AgGaS2 (space group Pna21) by HSE06+D3 → theoretical Eg^dir 2.49 eV, theoretical band gap in the presence of spin-orbit coupling 2.48 eV, crystallographic density Dx 4.79 g/cm3, formation energy with respect to competing phases -69 meV per atom; vs experiment: AgGaS2 (Pna21): band gap = 2.7 eV (nanostructure, 295 K, optical absorption); AgGaS2 (chalcopyrite, I-42d): density = 4.7 g/cm³ (298 K)